Compound, Symmetry, System, Method, Remark, Result, experimental value
ordered Na0.5Li0.5AgIn2S4, C2, +3% equibiaxial strain in (001), PBE, doubtful: it includes the strain energy of another functional's geometry, energy relative to the unstrained cell -1.021 meV/atom, -
HgLu, Pm-3m, at the lattice parameters of LuAu, vdW-DF-cx, -, calculated band gap 0.00 eV, -
ReCoPb2O6, I4/m, -, LDA, -, density of states within about 0.2 eV of the Fermi level 0.491 states/eV per atom; spin polarisation near the Fermi level -37.94 %; largest spin moment on one atom 2.397 μB, -
Hf2PbC, P63/mmc, on the lattice of Hf2InC, PBE, -, mean distance to the nearest neighbour 2.495 Å; mean distance from the Pb site to its 12 nearest neighbours 3.240 Å, -
NbZrHf2O8, Amm2, +1.5% shear deformation between [001] and [010], LDA, -, energy relative to the unstrained cell 0.335 meV/atom; shear stress 0.686 GPa, -
Li6SbAsO8, P2, -, PBE, doubtful: it includes the strain energy of another functional's geometry, energy of formation -1.79 eV per atom, -
SnZnAg6, Pmm2, -, AM05, doubtful: it includes the strain energy of another functional's geometry, energy of formation -0.03 eV per atom, -
NiPdPt2Fe2, Cm, under uniaxial strain of +2.4% in the [100] direction, PET-OMat-S (machine-learned potential), -, volume 13.2 Å³ per atom, -
Ga2Te3, R-3m, -, PBE+D3(BJ), -, volume 25.8 Å³ per atom, -
LuGaO3, P63/mmc, "+1% biaxial strain in the (0001) plane, other dimensions held", LDA, -, calculated band gap 2.25 eV, -
ordered Sc0.75Al0.125In0.125N, P2/m, under uniaxial strain of -0.5% in the [010] direction, PBE, -, "energy relative to the unstrained cell 0.347 meV/atom; uniaxial stress, positive in tension -1.777 GPa", -
YPtAl, P-62m, -, PET-OMat-S (machine-learned potential), -, elastic constant C44 52.02 GPa; Poisson's ratio (Hill average) 0.354; longitudinal speed of sound in a polycrystal 4.197 km/s; transverse speed of sound in a polycrystal 1.996 km/s; elastic Debye temperature 246.7 K, -
Sc3AlO6, Cm, +1.6% uniaxial strain along [010], GLLB-SC, -, calculated smallest direct gap 6.852 eV, -
CoIr3, Cmmm, +2.25% equibiaxial strain in (001), PBE, -, density of states within about 0.4 eV of the Fermi level 1.220 states/eV per atom; largest spin moment on one atom 1.580 μB, -
AlGa2Pd3I2, I-4m2, -, PBE+D3(BJ), -, density 7.547 g/cm³; mean distance to the nearest neighbour 2.720 Å; lattice constant a 3.744 Å; lattice constant c 23.21 Å; mean distance from the Ga site to its 10 nearest neighbours 2.761 Å, -
open-framework silicon (Si24), -, -, PBEsol, -, mean electron mass 0.30 electron masses, Si (phase not stated): electron mass = 0.19 m_e (smallest effective mass)
Sn2CGe, R3m, -1% equibiaxial strain in (10-10), PBE, -, lattice constant c 19.93 Å; density 5.905 g/cm³; mean distance to the nearest neighbour 2.340 Å; shortest distance from Ge to its first shell of neighbours 2.568 Å; longest distance from Ge to its first shell of neighbours 2.663 Å; strain normal to the (10-10) plane 0.813 %, -
AlGaScN3, I4mm, "-3% biaxial strain parallel to (001), zero out-of-plane strain", LDA, doubtful, mean electron mass 0.17 electron masses, -
CrMoN2, P4/mmm, -, HSE06, doubtful, largest spin moment on one atom 2.759 μB, -
Al2Ga4PAs5, Cm, "+3% biaxial strain parallel to (100), zero out-of-plane strain", PBE0@PBE, -, calculated band gap 1.79 eV, -
ordered W0.5Mo0.5, Cmmm, -3.6% equibiaxial strain in (001), WC, without LO-TO splitting, top optical phonon 252 cm⁻¹, -
Ba2ZrTiO6, P4mm, -, PBE, -, calculated band gap 1.77 eV, "Ba2ZrTiO6 (alloy, Pm-3m): band gap = 3.3 eV (diffuse reflectance)"
SnTiPb2O6, Pmm2, +3.6% shear deformation between [010] and [001], PBEsol, -, mean distance to the nearest neighbour 2.038 Å; shortest distance from O to its first shell of neighbours 1.783 Å; longest distance from O to its first shell of neighbours 2.140 Å, -
NbSeI2, -, atomically thin sheet, PBEsol, -, electron affinity 4.59 eV, -
ordered Ta0.5Nb0.5O2, Cmmm, -, SevenNet-l3i5 (machine-learned potential), -, volume 12.2 Å³ per atom, -
ordered GaSe0.5S0.5, Pmn21, -, PBEsol, doubtful, mean distance to the nearest neighbour 2.393 Å; lattice constant b 9.805 Å; lattice constant c 4.608 Å, -
Pd2NiCd, Pmm2, no spin, LDA, -, energy relative to the ferromagnetic start 4.08 meV per Ni atom, -
LaCaNaCl6, P312, -, PBE, without LO-TO splitting, top optical phonon 252 cm⁻¹, -
ordered Zn3Ga0.5Al1.5O6, Cm, -, PBEsol, -, energy of formation -2.03 eV per atom, -
HfGeSi2O8, Imm2, P = 5 GPa, PBEsol, -, hole mass (harmonic mean over directions) 1.523 m_e, -
CaF2-type cobalt disilicide, -, under uniaxial strain of +1% in the [111] direction, GFN1-xTB (tight binding), -, "energy relative to the unstrained cell 0.565 meV/atom; uniaxial stress, positive in tension 1.364 GPa", -
Pt3NiGeSi3, Pm, -, LDA, doubtful: it includes the strain energy of another functional's geometry, energy of formation -0.62 eV per atom, -